| compound | symmetry | system | method | mean atomic volume [Å^3/atom] | experiment |
|---|---|---|---|---|---|
| lead zirconate (PbZrO3) | Amm2, orthorhombic | (001)-plane biaxial strain: +3% | MACE-MPA-0 (machine-learned potential) | 15.7 | unstrained PbZrO3 (Amm2): volume 14.36 Å³/atom (diffraction) |
| HfZrN2 | C2/m | - | PET-MAD-S 1.6 (machine-learned potential) | 11.9 | - |
| HfMoNi | Imma, orthorhombic | - | SevenNet-0 (machine-learned potential) | 16.1 | - |
| GeSb2Se2Te2 | Imm2, orthorhombic | - | DFT-PBEsol | 28.7 | - |
| Ru5Pt3 | P-6m2, hexagonal | (0001)-plane biaxial strain: +1% | DFT (r2SCAN) | 14.4 | - |
| wurtzite germanium carbide | - | hexagonal wurtzite as starting point | PET-MAD-S 1.6+D3(BJ) (machine-learned potential) | 11.8 | - |
| Si3As4 | P31c, trigonal | - | PET-MAD-S 1.6+D3(BJ) (machine-learned potential) | 22.8 | - |
| zinc-blende vanadium nitride | - | - | DFT-PBE | 11.1 | VN (Fm-3m): volume 8.79 Å³/atom (diffraction) |